Simulation summary

SevenNet-l3i5 (machine-learned potential) predicts that In6ClBr5 (C2/m) has a cell volume per atom of 32.5 Å3/atom.

LAK gives cubic cesium germanium bromide a cell volume per atom of 35.1 Å3/atom.

DFT (PBEsol) gives LaScTa2O8 (Cm) a cell volume per atom of 13.3 Å3/atom.

EAM (force field) gives cubic Mo6PtAl (Pm-3, No. 200) (+2.25% axial strain in the [111] direction) a cell volume per atom of 16.3 Å3/atom.

DFT (PBEsol) predicts that orthorhombic PdSn4 (Ccce, No. 68) has a cell volume per atom of 23.6 Å3/atom. Experimentally, it has a volume of 23.55 Å³/atom (diffraction).

DFT-LDA predicts that orthorhombic Cd3SeTe2 (C222, No. 21) has a cell volume per atom of 27.7 Å3/atom.

GFN1-xTB (tight binding) predicts that wurtzite CuI (P63mc) has a cell volume per atom of 29.7 Å3/atom. When it is measured, the volume is 28.51 Å³/atom (diffraction).

DFT (PBE) gives cubic perovskite barium zirconate a cell volume per atom of 15.1 Å3/atom. Experiment gives it a volume of 14.73 Å³/atom (diffraction).

DFT (PBE) gives PdNi6AgIn4 (Pmm2) a cell volume per atom of 17.0 Å3/atom.

DFT (PBE) gives Ga2AlPAs2 (P3m1) (-1% biaxial strain in the (0001) plane) a cell volume per atom of 22.3 Å3/atom.

PET-MAD-S 1.6 (machine-learned potential) gives Ag2CuAl2 (Immm) (+1% biaxial strain in the (001) plane) a cell volume per atom of 15.7 Å3/atom.

rev-vdW-DF2 gives trigonal GeSc4Te7 (P-3m1, No. 164) (-1.6% biaxial strain parallel to (0001)) a cell volume per atom of 28.5 Å3/atom.